DFT results

crystal & space group & case & experiment & method & lowest direct E$_g$^QP (G0W0 from r2SCAN) [eV] & energy of the minimum direct gap above E$_g$ in r²SCAN-based G₀W₀ [eV] \\
\hline
AgBSe$_2$ & I$\bar{4}$2d & - & - & G0W0@r2SCAN & 2.83 & 0.00 \\
strontium zirconium trioxide & Pnma & - & - & G0W0@r2SCAN & 5.94 & 0.03 \\
rhenium selenide sulfide & F$\bar{4}$3m & start: r²SCAN & ReSeS (alloy, P-1): optical gap 1.39 eV (exciton peak in optical absorption) & G0W0@r2SCAN & 1.75 & 0.66 \\
TiRuTe (titanium ruthenium telluride) & F$\bar{4}$3m & start: r²SCAN & - & G0W0@r2SCAN & 1.52 & 0.31 \\